Computed values

| Compound | Symmetry | System | Method | Remark | Result | experiment |
|---|---|---|---|---|---|---|
| LaZnGa<sub>2</sub>Ge | I4mm | - | r²SCAN | - | formation energy -0.51 eV/atom | - |
| Cr3Si-type Nb<sub>3</sub>Si | - | - | r²SCAN | - | volume 16.5 Å³/atom | Nb3Si (Pm-3m): volume 18.79 Å³/atom (diffraction) |
| V<sub>3</sub>Mo<sub>3</sub>Sn<sub>2</sub> | R-3 | 2/2 superlattice | HSEsol | - | density of states within about 0.4 eV of the Fermi level 0.398 states/eV per atom | - |
| IrCd<sub>4</sub> | Ccce | - | HSE | - | density of states within about 0.4 eV of the Fermi level 0.356 states/eV per atom | - |
| K2TaNbO6 | R3m | 1 + 1 superlattice | HSE06+BSE | - | median energy of the optical transitions 6.449 eV | - |
| WV<sub>4</sub>Al | F-43m | - | LDA | - | density of states within about 0.4 eV of the Fermi level 1.224 states/eV per atom | - |
| Au<sub>2</sub>InSn | P-6m2 | 3/3 superlattice | GGA-PBEsol | doubtful: differences from other cells or methods may come from unequal k-meshes, smearings or other settings | shear modulus (Hill average) 24.26 GPa; Young's modulus (Hill average) 66.81 GPa | - |
| Sc<sub>3</sub>SiS<sub>2</sub> | Immm | - | GGA-PBEsol | - | formation energy -1.62 eV/atom | - |